First-principles data

LDA run on CrB-type calcium monosilicide finished: lowest zone-center optical phonon frequency (negative if imaginary) = 153.7 cm^-1
OFR2 run on Zr2CoAs4 in P-4m2 finished: ΔE_f = -0.81 eV/atom
r2SCAN run on Sc2HfO5 in C2/c (remark: without LO-TO splitting) finished: highest Γ-point phonon frequency = 748 cm^-1
LDA+U run on KNa2VO4 in I-42m finished: c33 = 53.07 GPa, c44 = 21.08 GPa, Hill-averaged Poisson ratio = 0.329, longitudinal sound velocity v_l (polycrystalline) = 5.197 km s⁻¹, transverse sound velocity v_t of the polycrystalline aggregate = 2.624 km s⁻¹, Debye temperature from elastic constants = 363.3 K
r2SCAN run on NbTaC in P21/m finished: theoretical density = 11.33 g/cc, average nearest-neighbor distance ⟨d_NN⟩ = 2.190 angstrom, cell parameter a = 4.961 angstrom, cell parameter along the b axis = 3.122 angstrom, cell length c = 5.409 angstrom, angle β between the conventional lattice vectors a and c = 90.03 °
rMS-RPBEl run on Sc2Se in P63/mmc finished: ΔE_f = -0.98 eV/atom
PBEsol+SOC run on Ir2CoNi in C2/m, under uniaxial strain of +1.5% in the [100] direction finished: net magnetic moment μ = 0.62 μ_B/atom
LAK run on Ta2VMo3 in P4/mmm, constrained to the Ta2NbMo3 lattice finished: electronic density of states near the Fermi level (within about 0.2 eV) = 0.932 states/eV per atom
PBEsol run on NbVRuC in P-3m1 (remark: without LO-TO splitting) finished: highest Γ-point phonon frequency = 689 cm^-1
r2SCAN run on InGa5NPAs4 in Pmm2 (remark: doubtful: the gap is so narrow that the bands may be inverted) finished: harmonic average of the effective mass of holes over crystal directions = 0.082 mₑ
LAK run on Ba2In2O5 (barium indium oxide) in P21/c (remark: doubtful: it includes the strain energy of another functional's geometry) finished: ΔE_f = -2.25 eV/atom
r2SCAN+D3(BJ)-ATM run on Li2PdF3Cl in Amm2 finished: lowest zone-center optical phonon frequency (negative if imaginary) = -102.1 cm^-1
r2SCAN+D3(BJ) run on alpha-arsenic(III) selenide finished: lowest zone-center optical phonon frequency (negative if imaginary) = 19.09 cm^-1
PBEsol run on AlN in Fm-3m, -1.5% biaxial strain in the (111) plane, other dimensions held finished: strain energy E_s = 8.933 meV/atom, mean in-plane stress σ_∥ (positive = tensile) = -11.74 GPa
r2SCAN+D3(BJ) run on α-Bi2SeO5 in Aem2 finished: ΔE_f = -1.23 eV/atom; vs observed: formation enthalpy -959.49 kJ/mol (298.15 K, solution reaction calorimetry)
PBEsol+D3(BJ) run on chalcopyrite magnesium silicon diphosphide in I-42d, 1 GPa finished: volume = 19.9 A^3/atom; vs observed: MgSiP2 (I-42d) at ambient pressure: volume 20.65 Å³/atom (diffraction)
PET-OMat-S (machine-learned potential) run on ScInSe2 in P63/mmc, (0001) biaxial strain, ε = -2% finished: lowest zone-center optical phonon frequency (negative if imaginary) = 35.61 cm^-1
PBEsol run on SnGe4Si in Imm2, at 3 GPa finished: volume = 23.2 A^3/atom
HSE06 run on Ta2Nb2CN in Imm2 (remark: doubtful: it includes the strain energy of another functional's geometry) finished: ΔE_f = -0.70 eV/atom
PET-MAD-S 1.6 (machine-learned potential) run on CsRbPb2STe2 in Cm finished: volume = 42.8 A^3/atom
PET-OMat-S (machine-learned potential) run on AlBP2 in Pmc21 finished: volume = 16.0 A^3/atom
PET-OMat-S+D3(BJ) (machine-learned potential) run on SrMg5Bi4 in P-3m1 (remark: without LO-TO splitting) finished: highest Γ-point phonon frequency = 234 cm^-1
AM05 run on IrNi in Pmmn finished: electronic density of states near the Fermi level (within about 0.2 eV) = 1.214 states/eV per atom, Fermi velocity averaged over the Fermi surface = 2.878 10⁵ m/s, Hill-averaged shear modulus G_H = 148.1 GPa, VRH-averaged elastic modulus E = 382.9 GPa, Hill-averaged Poisson ratio = 0.292, longitudinal sound velocity v_l (polycrystalline) = 5.458 km s⁻¹
DD-r2SCANH run on RbHS (rubidium hydrogen sulfide) in R3m, 3 GPa finished: calculated minimum direct energy gap = 6.156 eV
AM05 run on ordered NaCd0.5Zn1.5Al0.5Ga0.5Te4 in P1 (remark: doubtful: it includes the strain energy of another functional's geometry) finished: ΔE_f = -0.47 eV/atom
MS1 run on Li4CaN2 in R-3m finished: electronic density of states near the Fermi level (within about 0.2 eV) = 0.378 states/eV per atom
LDA run on Cs3Rb5S4 in Pm (remark: doubtful) finished: harmonic average of the effective mass of holes over crystal directions = 1.953 mₑ
MN12-SX run on C2HgN2Se2 in P21/c finished: calculated minimum direct energy gap = 3.337 eV
PBEsol run on In5Al in C2/m finished: average nearest-neighbor distance at the 12-coordinate Al site = 3.239 angstrom
r2SCAN run on LaSeS in Cm finished: volume = 28.3 A^3/atom
r2SCAN run on A15 trichromium silicide finished: electronic density of states near the Fermi level (within about 0.4 eV) = 0.658 states/eV per atom, max. Γ phonon freq. (computed cell) = 429.8 cm^-1
HISS run on WZr3Si3Ge in Pm, constrained to the WTi3Si3Ge lattice finished: electronic density of states near the Fermi level (within about 0.2 eV) = 0.337 states/eV per atom